Calculations on tetragonal Fe2Tb2SrO7 (P42/mnm, no. 136) with r2SCAN+U+rVV10 (remark: 4f moments left out) yield a maximum on-site magnetic moment of 3.86 μ_B, a volume magnetization μ_0M of 0.00 T and an energetic preference for ferromagnetism over the lowest-lying alternative ordering of -270 meV per magnetic atom.

With r2SCAN+U+rVV10, we obtain for monoclinic AgFeO4Se (P21/c, no. 14) a maximum on-site magnetic moment of 3.87 μ_B, a volume magnetization μ_0M of 0.00 T and an energetic preference for ferromagnetism over the lowest-lying alternative ordering of -155 meV per magnetic atom.

With r2SCAN+U+rVV10, we obtain for FeZrF7 (P42/n) (remark: the magnetic order is undecided) a maximum on-site magnetic moment of 4.08 μ_B, a volume magnetization μ_0M of 0.00 T and an energetic preference for ferromagnetism over the lowest-lying alternative ordering of -1 meV per magnetic atom.

With r²SCAN, we obtain for monoclinic Au6Ti (C2/m, no. 12) a maximum on-site magnetic moment of 0.57 μ_B, a volume magnetization μ_0M of 0.00 T, a magnitude of the spin polarization at the Fermi level of 0.00 % and an energetic preference for ferromagnetism over the lowest-lying alternative ordering of -7 meV per magnetic atom.

Calculations on tetragonal LaTeO6S (P-421m, no. 113) with r2SCAN+rVV10 (remark: the magnetic order is undecided) yield a maximum on-site magnetic moment of 0.13 μ_B and a volume magnetization μ_0M of 0.08 T.

Calculations on RbFe3V2O10 (R3) with r2SCAN+U (remark: the magnetic order is undecided) yield a maximum on-site magnetic moment of 3.85 μ_B, a volume magnetization μ_0M of 0.00 T and an energetic preference for ferromagnetism over the lowest-lying alternative ordering of -184 meV per magnetic atom.

With r2SCAN+U, we obtain for triclinic NiZnCuO3 (P-1, no. 2) a maximum on-site magnetic moment of 1.67 μ_B, a volume magnetization μ_0M of 0.00 T and an energetic preference for ferromagnetism over the lowest-lying alternative ordering of -42 meV per magnetic atom.

With SCAN, we obtain for hexagonal Tc3Mo2Ba5O15 (P63/mmc, no. 194) a maximum on-site magnetic moment of 1.40 μ_B, a volume magnetization μ_0M of 0.00 T and a magnitude of the spin polarization at the Fermi level of 0.00 %.

Calculations on tetragonal Ni4FeMn3 (I4/mmm, no. 139) with r²SCAN yield a maximum on-site magnetic moment of 3.75 μ_B, a volume magnetization μ_0M of 2.16 T and a magnitude of the spin polarization at the Fermi level of 52 %.

With r²SCAN, we obtain for L21 TiCo2Ge a maximum on-site magnetic moment of 1.20 μ_B, a volume magnetization μ_0M of 0.48 T, a magnitude of the spin polarization at the Fermi level of 100 % and an energetic preference for ferromagnetism over the lowest-lying alternative ordering of 140 meV per magnetic atom. When it is measured, the net moment is 0.497 μB/atom (roughly, at 2 K, by SQUID magnetometry, on a polycrystal).

With r²SCAN, we obtain for tetragonal SnNbTi2 (P42/mmc, no. 131) (remark: the magnetic order is undecided) a maximum on-site magnetic moment of 0.61 μ_B, a volume magnetization μ_0M of 0.28 T, a magnitude of the spin polarization at the Fermi level of 21 % and an energetic preference for ferromagnetism over the lowest-lying alternative ordering of 0.0 meV per magnetic atom.

With r²SCAN, we obtain for hexagonal Sr6Ge (P-62m, no. 189) (remark: the magnetic order is undecided) a maximum on-site magnetic moment of 0.13 μ_B, a volume magnetization μ_0M of 0.07 T and a magnitude of the spin polarization at the Fermi level of 39 %.

Calculations on monoclinic ZnV2Si3 (C2, no. 5) with r²SCAN yield a maximum on-site magnetic moment of 0.20 μ_B, a volume magnetization μ_0M of 0.03 T and a magnitude of the spin polarization at the Fermi level of 7 %.

Calculations on tetragonal GaBe2Ni4Mn (P4/mmm, no. 123) with r²SCAN yield a maximum on-site magnetic moment of 3.50 μ_B, a volume magnetization μ_0M of 0.72 T, a magnitude of the spin polarization at the Fermi level of 11 % and an energetic preference for ferromagnetism over the lowest-lying alternative ordering of 25 meV per magnetic atom.

With r²SCAN, we obtain for Mg2Mn3Ga (R-3m) a maximum on-site magnetic moment of 3.71 μ_B, a volume magnetization μ_0M of 0.00 T, a magnitude of the spin polarization at the Fermi level of 0.00 % and an energetic preference for ferromagnetism over the lowest-lying alternative ordering of -89 meV per magnetic atom.

With r²SCAN, we obtain for cubic Co7Ge (Im-3m, no. 229) a maximum on-site magnetic moment of 2.11 μ_B, a volume magnetization μ_0M of 1.66 T, a magnitude of the spin polarization at the Fermi level of 58 % and an energetic preference for ferromagnetism over the lowest-lying alternative ordering of 123 meV per magnetic atom.

Calculations on monoclinic Pd11Ni3Sb2 (C2/m, no. 12) with r²SCAN (remark: the magnetic order is undecided) yield a maximum on-site magnetic moment of 0.86 μ_B, a volume magnetization μ_0M of 0.12 T, a magnitude of the spin polarization at the Fermi level of 27 % and an energetic preference for ferromagnetism over the lowest-lying alternative ordering of 0.0 meV per magnetic atom.

Calculations on monoclinic Fe6Mn3Ni14Si7O40 (Cm, no. 8) with r²SCAN yield a maximum on-site magnetic moment of 3.92 μ_B, a volume magnetization μ_0M of 0.72 T and an energetic preference for ferromagnetism over the lowest-lying alternative ordering of -107 meV per magnetic atom.

Calculations on monoclinic Y5Si2 (C2/m, no. 12) with r²SCAN yield a maximum on-site magnetic moment of 0.24 μ_B, a volume magnetization μ_0M of 0.00 T and a magnitude of the spin polarization at the Fermi level of 0.00 %.

With r²SCAN, we obtain for CaCr6Sn (Cmcm) a maximum on-site magnetic moment of 3.01 μ_B and a volume magnetization μ_0M of 0.00 T.

Calculations on trigonal Nb2ScZnN5 (P3m1, no. 156) with r²SCAN yield a maximum on-site magnetic moment of 0.15 μ_B, a volume magnetization μ_0M of 0.01 T, a magnitude of the spin polarization at the Fermi level of 13 % and an energetic preference for ferromagnetism over the lowest-lying alternative ordering of 11 meV per magnetic atom.

With r²SCAN, we obtain for tetragonal TiCoN (P4/nmm, no. 129) (remark: the magnetic order is undecided) a maximum on-site magnetic moment of 1.87 μ_B, a volume magnetization μ_0M of 0.66 T, a magnitude of the spin polarization at the Fermi level of 29 % and an energetic preference for ferromagnetism over the lowest-lying alternative ordering of 2 meV per magnetic atom.

With HSE, we obtain for BaSrVWO6 (R-3m) a maximum on-site magnetic moment of 2.01 μ_B, a volume magnetization μ_0M of 0.00 T and an energetic preference for ferromagnetism over the lowest-lying alternative ordering of -87 meV per magnetic atom.

With r²SCAN, we obtain for cubic ScCa3 (I-43m, no. 217) a maximum on-site magnetic moment of 0.39 μ_B, a volume magnetization μ_0M of 0.05 T, a magnitude of the spin polarization at the Fermi level of 11 % and an energetic preference for ferromagnetism over the lowest-lying alternative ordering of 37 meV per magnetic atom.